First-principles data

Crystal & Symmetry & Case & Method & Result & experiment \\
\hline
cubic Hf$_2$TaZr & Fm-3m, no. 225 & - & DFT (PBEsol) & cell volume per atom 20 Å^3/atom & - \\
orthorhombic BiPO$_4$ & Cmcm, no. 63 & at 4 GPa & PET-OMAD-S (machine-learned potential) & cell volume per atom 13 Å^3/atom & BiPO4 (P21/m) at ambient pressure: volume = 13.44 Å³/atom (diffraction) \\
tetragonal MnCu$_2$Ba$_2$O$_2$Se$_2$ & I4/mmm, no. 139 & - & DFT (r2SCAN) & density ρ 6.361 g/cm^3; average distance from each atom to its closest neighbor 2.434 angstrom; unit-cell parameter a 4.208 angstrom; unit cell dimension c 19.07 angstrom; average nearest-neighbor distance at the 4-coordinate Mn site 2.104 angstrom & - \\
cubic SnAgSb & F-43m, no. 216 & - & DFT (PBEsol) & Hill-averaged shear modulus G$_H$ 14.38 GPa; Hill-averaged Young's modulus 40.30 GPa; elastic modulus C$_{11}$ 99.57 GPa; elastic modulus C$_{12}$ 52.23 GPa; elastic modulus C$_{44}$ 10.18 GPa; ν (Hill average) 0.401 & - \\
tetragonal AlAs & P4$_2$/mnm, no. 136 & - & DFT (PBEsol) & calculated bandgap energy 1.3 eV & AlAs (F-43m): band gap = 2.16 eV (298 K) \\
monoclinic NbCuO$_3$ & C2/m, no. 12 & +1% biaxial strain in the (001) plane & MACE-MPA-0+D3(BJ) (machine-learned potential) & frequency of the lowest Γ-point optical mode (negative values denote imaginary frequencies) 35.01 cm⁻¹ & - \\
monoclinic Sn$_3$S$_5$Se & Cm, no. 8 & - & HSE06+D3(BJ) & B$_0$ 42 GPa & - \\
tetragonal La$_2$GeMoO$_8$ & I-4, no. 82 & - & hybrid DFT (HSE06) & unit-cell parameter a 5.282 angstrom; unit cell dimension c 11.70 angstrom; density ρ 5.847 g/cm^3; average distance from each atom to its closest neighbor 1.892 angstrom & - \\
LiInCu4 & F-43m & - & DFT (r2SCAN) & frequency of the lowest Γ-point optical mode (negative values denote imaginary frequencies) 90.33 cm⁻¹ & - \\
MgLu2GeO6 & R3 & +2.4% biaxial strain in the (0001) plane & DFT (PBEsol) & strain energy E$_s$ 14.46 meV atom⁻¹; average of the two in-plane principal stresses (tension taken as positive) 8.519 GPa & - \\
trigonal GaAl$_2$PBi$_2$ & P3m1, no. 156 & - & PET-OMAD-S (machine-learned potential) & elastic modulus C$_{44}$ 20.82 GPa; ν (Hill average) 0.309; longitudinal wave speed c$_L$ in a polycrystal 3.656 km s⁻¹; shear sound speed (polycrystalline) 1.921 km s⁻¹; Θ$_D$ (elastic) 211.3 K & - \\
orthorhombic PdIrSi$_2$ & Pmn2$_1$, no. 31 & - & DFT (r2SCAN) & average DOS within approximately ±0.2 eV of the Fermi level 0.158 states/eV per atom & - \\
LaCuP2 & I-4m2 & - & DFT (PBEsol) & cell volume per atom 19 Å^3/atom & - \\
NiAs-type SnPt & P6$_3$/mmc, no. 194 & +0.75% biaxial strain in the (0001) plane & hybrid DFT (HSE06) & calculated bandgap energy 0.0 eV & unstrained SnPt (B8_1, P63/mmc): band gap = 0 eV (a metal, no gap) \\
beta-Sn & I4$_1$/amd, no. 141 & +3% uniaxial strain along [110] & TPSS & calculated bandgap energy 0.0 eV & unstrained Sn (I41/amd): band gap = 0 eV (a metal, no gap) \\
orthorhombic ZnCu$_2$SiS$_2$Se$_2$ & Fmm2, no. 42 & -3% biaxial strain in the (001) plane, other dimensions held & MACE-MPA-0 (machine-learned potential) & strain energy E$_s$ 18.60 meV atom⁻¹; average of the two in-plane principal stresses (tension taken as positive) -5.327 GPa & - \\